Computed values

DFT (r2SCAN) gives Er2Si2O7 in P21/c (at 300 K) a lattice thermal conductivity along the a axis of 6.1 W/mK, a lattice thermal conductivity along the b axis of 5.6 W/mK and a phonon thermal conductivity parallel to c of 6.5 W/mK. Experimentally, Er2Si2O7 (C2/m) has a thermal conductivity of 4.6 W/(m K) (polycrystal, 295 K, steady-state thermoreflectance).
r2SCAN+rVV10 gives Ba2MgAsP in Cmc2_1, #36 (at a temperature of 600 K) a lattice thermal conductivity along the a axis of 1.7 W/mK, a lattice thermal conductivity along the b axis of 0.85 W/mK and a phonon thermal conductivity parallel to c of 1.1 W/mK.
r2SCAN+U predicts that Sr2Mn2O5 in Pbam (at 300 K) has a lattice thermal conductivity along the a axis of 4.5 W/mK, a lattice thermal conductivity along the b axis of 4.2 W/mK and a phonon thermal conductivity parallel to c of 6.4 W/mK.
r2SCAN+U predicts that Zn2FeAl3O8 in R-3m (at 600 K) has a lattice thermal conductivity along the a axis of 11 W/mK, a lattice thermal conductivity along the b axis of 11 W/mK and a phonon thermal conductivity parallel to c of 12 W/mK.